Calculated properties

RPBE run on B2 muriate of potash finished: longitudinal sound speed in the polycrystalline material = 3.260 km/s, transverse sound velocity v_t of the polycrystalline aggregate = 1.589 km/s, elastic Debye temperature θ_D = 169.6 K; vs expt.: KCl (Fm-3m): transverse speed of sound 2.175 km/s (295 K, Voigt-Reuss-Hill average of measured elastic constants); KCl (phase not stated): Debye temperature 230 K (23 to 550 K, calorimetric, mean value fitted over temperature range); KCl (rock salt, Fm-3m): longitudinal speed of sound 3.947 km/s (single crystal, 298 K, Hill average of single-crystal elastic constants, ultrasonic pulse)
SevenNet-0 (machine-learned potential) run on B2 LiMg (Pm-3m) finished: longitudinal sound speed in the polycrystalline material = 5.738 km/s, transverse sound velocity v_t of the polycrystalline aggregate = 2.904 km/s, elastic Debye temperature θ_D = 356.0 K
PET-MAD-S 1.6 (machine-learned potential) run on cubic strontium dichloride finished: longitudinal sound speed in the polycrystalline material = 4.362 km/s, transverse sound velocity v_t of the polycrystalline aggregate = 2.199 km/s, elastic Debye temperature θ_D = 240.4 K; vs expt.: longitudinal speed of sound 4.307 km/s (fluorite, 300 K, Hill average from single-crystal constants, resonance), transverse speed of sound 2.168 km/s (fluorite, 300 K, isotropic Hill average from single-crystal constants, pulse ultrasonic elastic constants), Debye temperature 236.7 K (fluorite, 298 K, from elastic constants, from Hill average velocities, Brillouin scattering elastic constants)